Simulation summary

* In4Ga4P3As5 (space group P3m1), Sn substituting for P (next to 3 Ga and 1 In), 1 in 9: r2SCAN meta-GGA lattice parameter along the a axis 4.104 Å, cell parameter along the c axis 27.32 Å, average distance from the dopant site to its 4 nearest neighbors 2.658 Å, volume change per atom 1.294 %
* Ir3RuNb2 (space group P2/m): r2SCAN meta-GGA lattice parameter along the a axis 3.899 Å, lattice parameter b 3.885 Å, cell parameter along the c axis 6.307 Å, mass per unit volume 15.78 g/cm^3, mean NN distance 2.710 Å, mean Ru–neighbor distance (12 nearest neighbors) 2.739 Å
* ordered Sn0.375Ge0.375Si0.25 (space group Pmm2), C_{Si} center (next to 2 Ge and 2 Sn), 1-in-8 replacement: r2SCAN meta-GGA lattice parameter along the a axis 4.144 Å, lattice parameter b 4.183 Å, cell parameter along the c axis 11.85 Å, average distance from the dopant site to its 4 nearest neighbors 2.220 Å, volume change per atom -2.909 %
* CuDyOSe (space group P4/nmm): DFT (PBEsol) (remark: not the ground state) lattice parameter along the a axis 3.837 Å, cell parameter along the c axis 8.588 Å, mass per unit volume 8.434 g/cm^3, mean NN distance 2.349 Å, min. internuclear distance 2.226 Å [measured: a = 3.885, c = 8.701 Å (powder X-ray diffraction)]
* NbTa6 (space group C2/m): r2SCAN meta-GGA lattice parameter along the a axis 10.45 Å, lattice parameter b 3.296 Å, cell parameter along the c axis 7.410 Å, mass per unit volume 15.50 g/cm^3, mean NN distance 2.846 Å, lattice angle β of the conventional cell 98.27 degrees
* ordered Zr0.5Ti0.5GeO4 (space group P2): r2SCAN meta-GGA lattice parameter along the a axis 4.638 Å, lattice parameter b 5.357 Å, cell parameter along the c axis 4.911 Å
* Pd5YMgP2 (space group P4/mmm), Ni_{Pd} center (14-fold site), 1-in-20 replacement: r2SCAN meta-GGA lattice parameter along the a axis 4.083 Å, cell parameter along the c axis 8.461 Å, average distance from the dopant site to its 14 nearest neighbors 2.849 Å, volume change per atom -0.740 %
* ordered PbSe0.375Te0.625 (space group P2/m), Bi_{Te} center (site 1 of 3), 1-in-10 replacement: r2SCAN meta-GGA lattice parameter along the a axis 9.037 Å, lattice parameter b 6.403 Å, cell parameter along the c axis 10.13 Å, average distance from the dopant site to its 6 nearest neighbors 3.224 Å, volume change per atom -0.073 %
* Cu3Co2Ti3 (space group P-62m), Au_{Cu} center, 1-in-9 replacement: r2SCAN meta-GGA lattice parameter along the a axis 6.580 Å, cell parameter along the c axis 2.857 Å, average distance from the dopant site to its 12 nearest neighbors 2.767 Å, volume change per atom 1.407 %
* InZnAgPd (space group F-43m), Au_{Zn} center, 1-in-8 replacement: r2SCAN meta-GGA lattice parameter along the a axis 6.447 Å, average distance from the dopant site to its 8 nearest neighbors 2.871 Å, volume change per atom 0.579 %
* Co3Pt (space group Fmmm): DFT (PBEsol) lattice parameter along the a axis 5.108 Å, lattice parameter b 5.109 Å, cell parameter along the c axis 7.187 Å, mass per unit volume 13.17 g/cm^3, mean NN distance 2.548 Å, mean Co–neighbor distance (12 nearest neighbors) 2.550 Å
* InB4N4P (space group R3m), As_{P} center, 25% As doping: r2SCAN meta-GGA lattice parameter along the a axis 2.886 Å, cell parameter along the c axis 36.91 Å, average distance from the dopant site to its 4 nearest neighbors 1.949 Å, volume change per atom 1.034 %